{"formula": "K2 O2 Pd1", "sg": "No. 71", "xc": "HSE06@PBE", "calculated band gap [eV]": 3.26}
{"formula": "Sn2Ge5Si", "sg": "P3m1", "case": "+3% uniaxial strain along [0001], other dimensions held", "xc": "PET-OMat-S (machine-learned potential)", "energy relative to the unstrained cell [meV/atom]": 7.994, "uniaxial stress, positive in tension [GPa]": 3.146}
{"formula": "PbSb2Te4", "sg": "R-3m", "xc": "rVV10", "volume [Å³ per atom]": 34.6}
{"formula": "Al1 As1 H1 Na1", "sg": "No. 186", "xc": "r2SCAN meta-GGA", "volume [Å³ per atom]": 18.6}
{"formula": "ordered Ba0.5Sr0.5InN", "sg": "No. 74", "xc": "DFT-LDA", "remark": "doubtful: it includes the strain energy of another functional's geometry", "energy of formation [eV per atom]": -0.61}
{"formula": "As1 Cl5 Fr2", "sg": "No. 107", "xc": "HSE06 hybrid DFT", "calculated smallest direct gap [eV]": 4.361}
{"formula": "Co1 Cu8", "sg": "No. 139", "xc": "HSE06 hybrid DFT", "energy of formation [eV per atom]": 0.00}
{"formula": "Au2 Co4 Mg1 Mn1 N2", "sg": "No. 139", "xc": "r2SCAN meta-GGA", "volume [Å³ per atom]": 11.8}
{"formula": "GaAl3N4", "sg": "P-4m2", "case": "-2.4% biaxial strain in the (001) plane", "experimental value": "Al0.75Ga0.25N (alloy, wurtzite, P63mc): band gap 5.25 eV (film, 300 K, deep-UV photoluminescence)", "xc": "HSE06 hybrid DFT", "calculated band gap [eV]": 4.33}
{"formula": "In3AlP4", "sg": "I-42m", "xc": "DFT (PBEsol)", "lowest optical phonon at the zone centre (negative if imaginary) [cm⁻¹]": 71.98, "mean lattice thermal conductivity at 300 K [W/(m K)]": 33.22, "lattice thermal conductivity across the c axis at 300 K [W/(m K)]": 34.40, "lattice thermal conductivity along the c axis at 300 K [W/(m K)]": 30.87, "mean lattice thermal conductivity at 300 K with a single isotope of each element [W/(m K)]": 33.42}
{"formula": "BaCu2TiO3Se", "sg": "P1", "xc": "DFT (PBEsol)", "calculated band gap [eV]": 1.68}
{"formula": "Ag1 Al1 S4 Zn2", "sg": "No. 121", "xc": "r2SCAN meta-GGA", "mean electron mass [electron masses]": 0.22}